Calculated properties

HgCdSe2 (space group P-4m2)
functional: r2SCAN+rVV10
density: 6.81 g/cm³
energy above competing phases: 17 meV/atom
cohesive energy: 2.34 eV/atom

AsCuIn2Te2 (space group I-4m2)
functional: HSE
volume: 29.8 Å³ per atom

Yb2Zn17 (space group R-3m)
functional: r²SCAN
volume: 15.6 Å³ per atom
experiment: volume 16.38 Å³/atom (diffraction)

MoTi3V (space group P21/m)
functional: r²SCAN
largest atomic moment: 1.64 μB
magnetisation: 0.00 T
size of the spin polarisation at Fermi level: 0.00 %
lead of parallel spins over the best other order: -57 meV per magnetic atom

Al9ErNi3 (space group R32)
functional: r²SCAN
mean ε2 of the transitions between bands from 800 to 2500 nm: 18.4
mean absorption of a small sphere in water from 700 to 1350 nm: 4.1 μm² per μm³
mean absorption of a small sphere in water from 400 to 700 nm: 8.8 μm² per μm³

Au3Pb (space group I4/mmm)
functional: r²SCAN
volume: 20.4 Å³ per atom

Ga2Se (space group P-3m1)
functional: anisotropic Eliashberg theory in r2SCAN
superconducting temperature by anisotropic Eliashberg theory in r2SCAN, with any correction for spin-orbit coupling: 3.8 K

HfO4Sn (space group Cmmm)
functional: HSE
calculated least direct gap: 4.17 eV
calculated band gap with spin-orbit coupling: 4.18 eV